[DFT-PBE] LaAsS3 (space group P21/m): harmonic mean of the directional hole effective masses = 0.710 m₀
[DFT-PBEsol] ordered W₀.₅Mo₀.₅N (space group P3m1): volume = 12 A^3/atom
[PBEsol+D3(BJ)] fluorite calcium difluoride: volume = 13 A^3/atom [measured: volume 13.58 Å³/atom (diffraction)]
[optB88-vdW] WC-type tantalum(III) nitride: density of states at the Fermi level = 0.032 states/eV per atom
[DFT-r2SCAN] Rb₂V₂OF₁₀ (space group P2/c): maximum local spin moment = 0.000 μB
[rVV10] CuAl (space group R3̄m): DOS within ~0.2 eV of EF = 0.317 states/eV per atom
[PBE+D3(BJ)] LaSbN2Br2 (space group Pmm2) (remark: doubtful): DOS within ~0.2 eV of EF = 0.234 states/eV per atom
[DFT-PBE] CsTe₂O₆ (space group Fd3̄m): DOS within ~0.4 eV of EF = 0.074 states/eV per atom
[DFT (LDA)] MoVS4 (space group P-6m2), +1% biaxial strain in the (0001) plane, other dimensions held: magnetic moment per atom = 0.0 μB per atom
[DFT-PBEsol] GaAlNP (space group P3m1): volume = 15 A^3/atom
[PET-MAD-S 1.6 (machine-learned potential)] ordered LiTa₀.₅Nb₀.₅O₃ (space group R3), -0.8% (0001) biaxial strain: volume = 10 A^3/atom
[PW91] VSiC2 (space group P3m1): volume = 11 A^3/atom
[DFT-r2SCAN] fluorite-type SnO2 (space group Fm-3m), on the lattice of ZrO2: isotropic Poisson ratio (VRH) = 0.366 [measured: unstrained SnO2 (rutile, P42/mnm): Poisson's ratio 0.294 (298 K, Hill average from single-crystal constants, ultrasonic pulse)]
[vdW-DF] ZrNbC₂ (space group P4/mmm): C13 = 102.7 GPa, C33 = 545.0 GPa, C44 = 164.4 GPa, isotropic Poisson ratio (VRH) = 0.203, vL (polycrystal) = 8.363 km s⁻¹, transverse sound velocity vt of the polycrystalline aggregate = 5.106 km s⁻¹
[DFT-PBEsol] Pt₂Ge (space group P6₃/mmc): a-axis lattice constant = 4.206 angstrom, unit-cell edge length c = 5.985 angstrom, D_calc = 16.76 g/cc, mean nearest-neighbour distance = 2.570 angstrom
[DFT-PBEsol] indium gallium zinc oxide (InGaZnO₄) (space group R3m), -1.2% (0001) biaxial strain: εzz (z normal to the (0001) plane) = 1.155 %
[DFT-PBE] Ta5N6 (space group P63/mcm), +1.6% uniaxial strain along [11-20], other dimensions held (remark: doubtful): DOS within ~0.4 eV of EF = 0.284 states/eV per atom
[DFT-r2SCAN] HfNbAlC (space group P3̄m1), under uniaxial strain of -1.5% in the [0001] direction: DOS within ~0.2 eV of EF = 0.317 states/eV per atom, strain energy = 2.773 meV/atom, stress along the uniaxial loading direction (positive for tension) = -3.797 GPa
[r2SCAN+D3(BJ)] ordered Bi₂Se₀.₇₅Te₀.₂₅ (space group P3m1): formation energy from the elements = -0.2 eV per atom
[PET-MAD-S 1.6 (machine-learned potential)] ordered Si₀.₆₂₅Ge₀.₃₇₅ (space group P4̄3m), at p = 1 GPa (remark: without LO-TO splitting): highest optical phonon frequency at Γ = 473 cm⁻¹
[DFT-PBE] strontium tin oxide (SrSnO₃) (space group Pm3̄m), using the SrTiO₃ cell parameters: mean nearest-neighbour distance = 2.134 angstrom, average distance from the Sn site to its 6 nearest neighbors = 1.971 angstrom
[PBE+D3(BJ)] WVS₂Se₂ (space group P3m1), +3% (0001) biaxial strain: DOS within ~0.2 eV of EF = 0.304 states/eV per atom, spin polarization near the Fermi level = -54.24 %, maximum local spin moment = 0.762 μB, strain energy = 22.66 meV/atom, mean in-plane stress σ∥ (positive = tensile) = 6.396 GPa
[EAM (force field)] PdAuPb₄ (space group I422), -2.4% (001) biaxial strain (remark: doubtful: it relaxed to a cell whose proportions differ from the given one's by over 8%): volume = 25 A^3/atom
[DFT-r2SCAN] Ru₂CoSn (space group Pm3̄m): calculated VBM–CBM gap = 0.0 eV
[PET-MAD-S 1.6+D3(BJ) (machine-learned potential)] ordered In₀.₅Ga₀.₅P₀.₅As₀.₅ (space group Pmm2), -1% (100) biaxial strain: lowest Γ-point phonon frequency excluding acoustic modes (imaginary reported as negative) = 72.52 cm⁻¹
[MACE-MPA-0 (machine-learned potential)] NbRuCuAl (space group Pmmm), +2.4% (001) biaxial strain (remark: doubtful: it relaxed to a cell whose proportions differ from the given one's by over 8%): volume = 15 A^3/atom
[DFT-PBEsol] ordered Zr₀.₂Ti₀.₈N (space group Immm), at p = 6 GPa: longest Ti–neighbour distance in the first coordination sphere = 2.165 angstrom, ΔV/V = -1.978 %
[rev-vdW-DF2] CrMo₃O₁₂ (space group Pm): volume = 13 A^3/atom
[PBE+D3(BJ)] copper diiodide (CuI₂) (space group P4/mmm): mean carrier speed at the Fermi energy = 5.764 10⁵ m/s, C11 = 89.25 GPa, C12 = 36.88 GPa, C13 = -0.61 GPa, C33 = 16.45 GPa, C44 = -2.28 GPa
[DFT-PBEsol] galena (lead monosulfide), input structure in space group R3m: D_calc = 7.724 g/cc, mean nearest-neighbour distance = 2.952 angstrom, a-axis lattice constant = 5.903 angstrom, minimum Pb–neighbor distance d_min = 2.952 angstrom [measured: density 7.58 g/cm³ (galena), a = 5.92 Å (NaCl type, 298 K)]
[DFT-PBE] lanthanum orthoborate (LaBO₃) (space group Pnma), at p = 6 GPa: calculated minimum vertical band gap = 5.075 eV
[PET-OMat-S (machine-learned potential)] Be₂Ta₃ (space group P4/mbm): formation energy from the elements = -0.2 eV per atom